How well do first-principles methods describe MoTe2 (P63/mmc)?

Highest zone-center phonon (calculated without LO-TO splitting). Calculations give 314 cm⁻¹ with HSE06+D3. Experiment gives 290 cm⁻¹ (micro-Raman).

Band gap. Calculations give 0.88 eV with HSE06+D3, 0.80 eV with G₀W₀@r²SCAN, by G0W0, as the ionisation rates use it and 0.83 eV with DD-r²SCANH with spin-orbit coupling. Measurements give 0.96 eV (2H (alpha), 77 K, scanning tunneling spectroscopy) and 0.88 eV (2H, 300 K, infrared measurement at ambient conditions).

Static dielectric constant. Calculations give 17.8 with HSE06+D3. Experiment gives 22.3 (2H, in the basal plane, infrared reflectivity).

Volume. Calculations give 22.93 Å³/atom with HSE06+D3. Measurements give 24.96 Å³/atom (diffraction).

Direct gap. Calculations give 1.34 eV with HSE06+D3. Experiment gives 1.06 eV (smallest direct gap, roughly, as the A exciton's energy, at an unstated temperature, by spectroscopic ellipsometry, on exfoliated multilayer flakes).

Density. Calculations give 8.48 g/cm³ with HSE06+D3. Experiment gives 7.78 g/cm³ (hexagonal, powder, theoretical density from lattice constants) and 7.7 g/cm³.

Electronic dielectric constant. Calculations give 16.72 with r²SCAN with independent particles and HSE06's gap, 17.25 with r2SCAN meta-GGA and 16.43 with HSE06+D3. Measurements give 8.4 (2H, along c, from reflectance at 1.6 um, at liquid-nitrogen temperature).